DFT results

TaLaSr2O6 [R-3, No. 148] was studied in GGA-PBEsol (remark: without LO-TO splitting), where its highest-frequency Γ mode without LO–TO splitting equals 765 cm^-1. CoHfSrAs2 [I-4m2, No. 119] was studied in HSE (remark: without LO-TO splitting), where its highest-frequency Γ mode without LO–TO splitting equals 234 cm^-1. AlNaRbCsH6 [F-43m, No. 216] ((001) plane strained biaxially by +1%, remaining dimensions unchanged) was studied in GGA-PBEsol (remark: without LO-TO splitting), where its highest-frequency Γ mode without LO–TO splitting equals 1427 cm^-1. Within HSE, Cs3CuF6 [P-1] (at 2 GPa) (remark: without LO-TO splitting) is found to have a highest-frequency Γ mode without LO–TO splitting of 513 cm^-1. AlBP2 [P-4m2, No. 115] (under 4 GPa pressure) was studied in r²SCAN (remark: without LO-TO splitting), where its highest-frequency Γ mode without LO–TO splitting equals 693 cm^-1. Within HSE, GeS2 [P3121] (+1.5% biaxial strain in the (0001) plane) (remark: without LO-TO splitting) is found to have a highest-frequency Γ mode without LO–TO splitting of 418 cm^-1. Within r²SCAN, LuTeF [R-3m, No. 166] (remark: without LO-TO splitting) is found to have a highest-frequency Γ mode without LO–TO splitting of 437 cm^-1. Within HSE, Y2TeS [P6_3/mmc, No. 194] (remark: without LO-TO splitting) is found to have a highest-frequency Γ mode without LO–TO splitting of 318 cm^-1. Within r²SCAN, Al4GaN2P3 [I-4m2, No. 119] (remark: without LO-TO splitting) is found to have a highest-frequency Γ mode without LO–TO splitting of 616 cm^-1. ZnCd3S3Te [Pm, No. 6] ((010) biaxial strain, ε = +0.5%) was studied in GGA-PBEsol (remark: without LO-TO splitting), where its highest-frequency Γ mode without LO–TO splitting equals 299 cm^-1. Within GGA-PBEsol, Sc3In2N5 [Immm] (remark: without LO-TO splitting) is found to have a highest-frequency Γ mode without LO–TO splitting of 603 cm^-1. Within r²SCAN, GaPt5P [P4/mmm, No. 123] (under uniaxial strain of -3% in the [110] direction) (remark: without LO-TO splitting) is found to have a highest-frequency Γ mode without LO–TO splitting of 363 cm^-1. Within r2SCAN+D3(BJ), GeSeS [P2/m, No. 10] (using the SiSeS cell parameters) (remark: without LO-TO splitting) is found to have a highest-frequency Γ mode without LO–TO splitting of 385 cm^-1. YIrH6 [R-3m] was studied in HSE (remark: without LO-TO splitting), where its highest-frequency Γ mode without LO–TO splitting equals 2229 cm^-1. CuCN (cuprous cyanide) [R3m, No. 160] (using the AgCN cell parameters) was studied in LDA (remark: doubtful: it relaxed to a cell whose proportions differ from the given one's by over 8%; without LO-TO splitting), where its highest-frequency Γ mode without LO–TO splitting equals 1996 cm^-1. Within GGA-PBEsol, Sn8CoMn3 [P422, No. 89] (remark: doubtful; without LO-TO splitting) is found to have a highest-frequency Γ mode without LO–TO splitting of 233 cm^-1. Within SevenNet-l3i5 (machine-learned potential), PbNaCsF6 [P312, No. 149] (remark: without LO-TO splitting) is found to have a highest-frequency Γ mode without LO–TO splitting of 441 cm^-1. Within GGA-PBEsol, BiRbS2 [R-3m, No. 166] (remark: without LO-TO splitting) is found to have a highest-frequency Γ mode without LO–TO splitting of 250 cm^-1. Within PET-MAD-S 1.6 (machine-learned potential), wurtzite GaAs [P63mc] (+6.75% shear strain between [0001] and [11-20]) (remark: without LO-TO splitting) is found to have a highest-frequency Γ mode without LO–TO splitting of 263 cm^-1. In experiments on GaAs (P63mc), the highest zone-centre phonon is 267 cm⁻¹ (nanostructure, Raman scattering at room temperature). Within GGA-PBEsol, Rb2AgAlI6 [Fm-3m] (remark: without LO-TO splitting) is found to have a highest-frequency Γ mode without LO–TO splitting of 225 cm^-1. Within GGA-PBEsol, Al3InN4 [Amm2, No. 38] (remark: without LO-TO splitting) is found to have a highest-frequency Γ mode without LO–TO splitting of 738 cm^-1. GaInNSb [Pmn2_1, No. 31] was studied in PET-OMat-S (machine-learned potential) (remark: doubtful: it relaxed to a cell whose proportions differ from the given one's by over 8%; without LO-TO splitting), where its highest-frequency Γ mode without LO–TO splitting equals 594 cm^-1. Within r²SCAN, Y4Te3S4 [C2/m, No. 12] (sheared by +2.4% between the [100] and [010] axes) (remark: without LO-TO splitting) is found to have a highest-frequency Γ mode without LO–TO splitting of 320 cm^-1. Within SevenNet-l3i5 (machine-learned potential), La2Ag2ON3 [Pm, No. 6] (remark: without LO-TO splitting) is found to have a highest-frequency Γ mode without LO–TO splitting of 474 cm^-1. Within PET-OMat-S (machine-learned potential), CuAgLaSc [F-43m, No. 216] (remark: without LO-TO splitting) is found to have a highest-frequency Γ mode without LO–TO splitting of 147 cm^-1. Within PET-OMAD-S (machine-learned potential), SnGeSi6 [P-42m, No. 111] ((001) plane strained biaxially by +2.4%, remaining dimensions unchanged) (remark: without LO-TO splitting) is found to have a highest-frequency Γ mode without LO–TO splitting of 439 cm^-1. B2 InRh ((110) biaxial strain, ε = +1.6%) was studied in r²SCAN (remark: without LO-TO splitting), where its highest-frequency Γ mode without LO–TO splitting equals 183 cm^-1. PbK2Sb2 [Ibam, No. 72] was studied in PET-OMat-S (machine-learned potential) (remark: without LO-TO splitting), where its highest-frequency Γ mode without LO–TO splitting equals 138 cm^-1. TiNbCN [P4/mmm] was studied in r²SCAN (remark: without LO-TO splitting), where its highest-frequency Γ mode without LO–TO splitting equals 581 cm^-1. Sc4Sb3Se [Pm-3m, No. 221] was studied in SevenNet-l3i5 (machine-learned potential) (remark: without LO-TO splitting), where its highest-frequency Γ mode without LO–TO splitting equals 192 cm^-1. Within r²SCAN, TaAu5 [C2/m] (at 6 GPa) (remark: without LO-TO splitting) is found to have a highest-frequency Γ mode without LO–TO splitting of 169 cm^-1. Within GGA-PBEsol, Al3GaBAs5 [R3m, No. 160] ((0001) biaxial strain, ε = -0.75%) (remark: without LO-TO splitting) is found to have a highest-frequency Γ mode without LO–TO splitting of 624 cm^-1.